Computed values

hybrid DFT (HSE06) gives monoclinic manganese metavanadate (MnV2O6) (C2/m) a magnitude of the largest Mn magnetic moment within atomic spheres of 4.13 Bohr magnetons and a magnitude of the largest V magnetic moment within atomic spheres of 0.11 Bohr magnetons.
r2SCAN+rVV10 gives tetragonal Cs4HTeBr (I4mm) a number of electrons in occupied 5p states per Te atom of 5.4, a centroid of the occupied Te 5p PDOS (E_VBM = 0) of -0.28 eV, a number of electrons in occupied 4p states per Br atom of 5.8 and a centroid of the occupied Br 4p PDOS (E_VBM = 0) of -2.94 eV.
hybrid DFT (HSE06) gives cubic ReLuRa2O6 (Fm-3m) a calculated minimum vertical gap between the valence and conduction bands of 0.79 eV.
r2SCAN+rVV10 gives Cs2SnS2 (P21/c) a V/N of 37 Å³ per atom.
GW (G₀W₀@r2SCAN) gives monoclinic yttrium oxide (C2/m) a calculated minimum vertical gap between the valence and conduction bands of 6.46 eV, a VBM quasiparticle weight Z of 0.77, a QP weight at the CBM of 0.83, a calculated Eg (with SOC) of 6.24 eV and a calculated minimum vertical band gap in the presence of SOC of 6.46 eV. Experimentally, Y2O3 (bixbyite, Ia-3) has a band gap of 5.5 eV. Experimentally, Y2O3 (cubic, Ia-3) has a band gap of 5.6 eV.
DFT (r2SCAN) gives recoil-free γ-ray resonance absorption by tin-119 in trigonal Sn6PtSr2 (P-3m1) a tin isomer shift referenced to SnO2 or CaSnO3 of 2.30 mm/s, a ΔEQ(Sn) of 0.79 mm/s, a Vzz(Sn) of -8.99 ×10²¹ V/m² and a Sn-site field-gradient asymmetry parameter of 0.62.
hybrid DFT (HSE06) predicts that KLaTi2O6 (C2/c) has a calculated VBM–CBM gap of 5.8 eV.
DFT (r2SCAN) predicts that Pd4Cu3Au (Pmma) has a bare intraband plasma frequency ħω_p of 4.91 eV, an unscreened plasma energy (minimum over polarisation directions) of 4.34 eV, a plasmonic FOM (−Re ε/Im ε) at 633 nm of 0.44, a solar-weighted absorptance of an optically thick sample of 34 %, a luminous transmittance T_lum for a 10 nm thin film of 27 % and a width of the photon-energy range with hyperbolic dispersion of 0.00 eV.
DFT (r2SCAN) gives orthorhombic Mg5Eu3Si5 (Pnma) a V/N of 22 Å³ per atom.
r2SCAN+rVV10 predicts that Y2At3 (C2/m) has an average atomic basin volume of yttrium from Bader analysis of 24.4 Å^3 and an average atomic basin volume of astatine from Bader analysis of 52.3 Å^3.
hybrid DFT (HSE06) predicts that orthorhombic NiLa2O4 (Cmce) has a magnitude of the largest Ni magnetic moment within atomic spheres of 1.64 Bohr magnetons. Measurements on NiLa2O4 (Cmce) find an ordered moment of 1.7 μB (for Ni, roughly, by neutron diffraction).
r2SCAN+U gives CaAc2CoO6 (P21/c) a magnetic moment of 0.0 μB per atom.
r2SCAN+rVV10 predicts that Cs2Cd2Se2S (C2/m) has an energy above the convex hull of 19 meV/atom, an E_coh of 2.92 eV atom⁻¹ and a density ρ of 4.91 g cm⁻³.
DFT (r2SCAN) gives orthorhombic Sn3CoLa (Cmmm) a number of electrons in occupied 5d states per La atom of 2.2, a barycentre of the filled part of the La 5d band referenced to the Fermi energy of -2.23 eV, a number of electrons in occupied 4f states per La atom of 0.2, a barycentre of the filled part of the La 4f band referenced to the Fermi energy of -1.54 eV, a number of electrons in occupied 3d states per Co atom of 8.0 and a barycentre of the filled part of the Co 3d band referenced to the Fermi energy of -1.61 eV.
DFT (r2SCAN) predicts that monoclinic Pd3SbAs (C2/m) has a g(EF) of 0.33 per eV per atom.
DFT (r2SCAN) predicts that tetragonal FeMnLaSi2 (I-4m2) has a ΔEf of -0.5 eV atom⁻¹.
DFT (r2SCAN) gives AcNiZn2 (Cmcm) an average net Bader charge per Ac atom of 1.43 e, an average net Bader charge per Ni atom of -0.74 e and an average net Bader charge per Zn atom of -0.35 e.
DFT (r2SCAN) predicts that orthorhombic Ag3PSe4 (Pmn21) has a me* along a of 0.17 m_e, a b-axis electron effective mass of 0.20 m_e and an electron effective mass along [001] of 0.23 m_e.
DFT (r2SCAN) gives tetragonal Au2PrSi2 (I4/mmm) (remark: metallic, and in good metals electrons carry most of the heat) a B/G of 2.15, a vl of 4.38 km/s, a transverse acoustic velocity of 2.35 km/s, a vm of 2.62 km/s, a θ_Debye of 291 K and a κ_min of 0.70 W m⁻¹ K⁻¹.
DFT (r2SCAN) predicts that monoclinic K2PuO6 (C2/m) has a conduction-band density-of-states effective mass of 13 m_e, an effective density of states in the conduction band at 300 K of 1.2e+21 per cm³, a gap to the next-higher conduction band in the same spin channel of 1.06 eV, an opposite-spin CB edge relative to the overall CB minimum of 1.09 eV, a hole effective mass mp* of 3.3 m_e and a valence-band density-of-states effective mass of 4.6 m_e.
DFT (r2SCAN) predicts that tetragonal SnGa3Cu4Y2 (P-4m2) has an elastic shear modulus of 42.3 GPa, a tensile modulus of 111 GPa, a Poisson's ratio of 0.32, a density ρ of 7.17 g cm⁻³, a B of 100 GPa and a universal elastic anisotropy index of 0.25.
r2SCAN+rVV10 predicts that triclinic C22H28K2O14 (P-1) has a hole effective mass at 8° from the a axis of 37 m_e.
DFT (r2SCAN) gives tetragonal In2Y5Ge (I4/mcm) a calculated VBM–CBM gap of 0.0 eV.
r2SCAN+rVV10 predicts that CsSn2Br5 (I4/mcm) has a conduction-band density-of-states effective mass of 1.1 m_e, an effective density of states in the conduction band at 300 K of 3e+19 per cm³, an E_CB2 − E_CB1 of 0.45 eV, a hole effective mass mp* of 2.8 m_e, a valence-band density-of-states effective mass of 6.1 m_e and a hole effective density of states (Nv) at 300 K of 3.7e+20 per cm³.
DFT (r2SCAN) predicts that tetragonal CrWTa4 (P4/mmm) has an elastic shear modulus of 70.0 GPa, a tensile modulus of 190 GPa, a Poisson's ratio of 0.36, a density ρ of 16 g cm⁻³, a B of 219 GPa and a universal elastic anisotropy index of 0.29.
r2SCAN shifted to the HSE06 gap predicts that monoclinic SnMgGeO5 (C2/c) has a n(0) of 1.81, a clamped-ion dielectric permittivity ε(∞) of 3.26, a refractive index n (λ = 589 nm) of 1.83, a long-wavelength Δn of 0.015, a birefringence (λ = 589 nm) of 0.014 and a νd of 42.
r2SCAN+rVV10 predicts that orthorhombic LiNa2RbI4 (Cmcm) has a number of electrons in occupied 4p states per Rb atom of 6.0, a centroid of the occupied Rb 4p PDOS (E_VBM = 0) of -9.80 eV, a number of electrons in occupied 5p states per I atom of 5.7 and a centroid of the occupied I 5p PDOS (E_VBM = 0) of -1.00 eV.
DFT (r2SCAN) predicts that orthorhombic AgY3 (Pnma) has a magnetic moment of 0.0 μB per atom.
r2SCAN+U predicts that triclinic InCoF6 (P-1) has a normalized volume derivative of the magnetic moment, (V/M)(dM/dV) of -0.02 and a B of 24.9 GPa.
DFT (r2SCAN) gives Ti2Ta4Al3C3 (C2/c) a g(EF) of 0.32 per eV per atom.
DFT (r2SCAN) gives tetragonal NiNa2H5 (P4/mmm) a volume-specific absorption cross-section σ_abs/V of a small sphere in H₂O (400–700 nm) of 39 μm²/μm³ and a volume-specific absorption cross-section σ_abs/V of a small sphere in H₂O (700–1350 nm) of 1.5 μm²/μm³.
hybrid DFT (HSE06) predicts that monoclinic Au2PdF8 (C2/m) has a magnitude of the largest Au magnetic moment within atomic spheres of 0.48 Bohr magnetons.